DFT results

[PET-OMAD-S (machine-learned potential)] InB₅AsSb₅ (space group Cm, #8): volume per atom = 19.2 Å3/atom
[LDA] aluminium phosphate (AlPO₄) (space group I4̄, #82): volume per atom = 14.4 Å3/atom; vs experiment: volume = 12.94 Å³/atom (diffraction)
[PBEsol] CsCl-type PbLi, uniaxial strain ε = -2.4% along [110]: volume per atom = 21.3 Å3/atom; vs experiment: unstrained PbLi (Pm-3m): volume = 21.84 Å³/atom (diffraction)
[PBEsol] GeSi₅N₈ (space group Pm, #6), (001)-plane biaxial strain: +1%: volume per atom = 10.9 Å3/atom